{"formula": "orthorhombic W₅Mo(010) slab", "sg": "No. 65", "case": "slab thickness = 6.8 Å", "xc": "DFT-LDA", "workfunction [eV]": 5.13}
{"formula": "monoclinic ordered W₀.₅Mo₀.₅GeSi(100) slab", "sg": "No. 12", "case": "slab thickness = 16.0 Å", "xc": "r2SCAN meta-GGA", "workfunction [eV]": 4.56}
{"formula": "IrNiGeSi", "sg": "Pmm2", "case": "(110) surface, 4.5 Å film", "xc": "r2SCAN meta-GGA", "workfunction [eV]": 4.99}
{"formula": "orthorhombic Ta₂VC₃(010) slab", "sg": "No. 71", "case": "slab thickness = 8.7 Å", "xc": "optB88-vdW", "workfunction [eV]": 3.99}
{"formula": "orthorhombic TaTiSi₂(010) slab", "sg": "No. 26", "case": "slab thickness = 14.9 Å", "xc": "DFT (PBE)", "workfunction [eV]": 4.17}
{"formula": "orthorhombic LiBi₂(010) slab", "sg": "No. 63", "case": "slab thickness = 15.3 Å", "xc": "DFT (PBEsol)", "workfunction [eV]": 3.90}
{"formula": "full-Heusler TiRu₂Al(110) slab", "case": "slab thickness = 8.5 Å", "xc": "DFT (PBEsol)", "workfunction [eV]": 4.70}
{"formula": "W4GaS8", "sg": "F-43m", "case": "(001) surface, 9.8 Å film", "xc": "DFT (PBEsol)", "workfunction [eV]": 4.62}
{"formula": "cubic CoNi(001) slab", "sg": "No. 227", "case": "slab thickness = 3.5 Å", "xc": "rev-vdW-DF2", "workfunction [eV]": 5.02}
{"formula": "hexagonal CoFe(112̄0) slab", "sg": "No. 187", "case": "slab thickness = 7.4 Å", "xc": "r2SCAN meta-GGA", "remark": "doubtful", "workfunction [eV]": 4.53}
{"formula": "monoclinic Si₂CGe(010) slab", "sg": "No. 8", "case": "slab thickness = 5.2 Å", "xc": "DFT (PBE)", "workfunction [eV]": 5.05}
{"formula": "3R-TaS2", "sg": "R3m", "case": "sheet, 1 layer", "expt.": "TaS2 (P63/mmc): work function = 5.6 eV", "xc": "PBE+D3(BJ)", "workfunction [eV]": 5.92}
{"formula": "K", "case": "thin film exposing the (0001) face, approximately 8 Å thick, with Rb on the outermost K sites", "xc": "DFT (PBE)", "workfunction [eV]": 2.28}
{"formula": "body-centered cubic Ta(111) slab", "case": "slab thickness = 12.5 Å", "expt.": "work function = 4 eV (single crystal, (111) face, linear temperature fit extrapolated to 0 K, thermionic emission)", "xc": "DFT (PBE)", "workfunction [eV]": 3.82}
{"formula": "rhombohedral CoPt(112̄0) slab", "sg": "No. 166", "case": "slab thickness = 5.3 Å", "xc": "DFT (PBEsol)", "workfunction [eV]": 4.82}
{"formula": "tetragonal PtNiSi₂(110) slab", "sg": "No. 99", "case": "slab thickness = 9.2 Å", "xc": "DFT (PBEsol)", "workfunction [eV]": 4.91}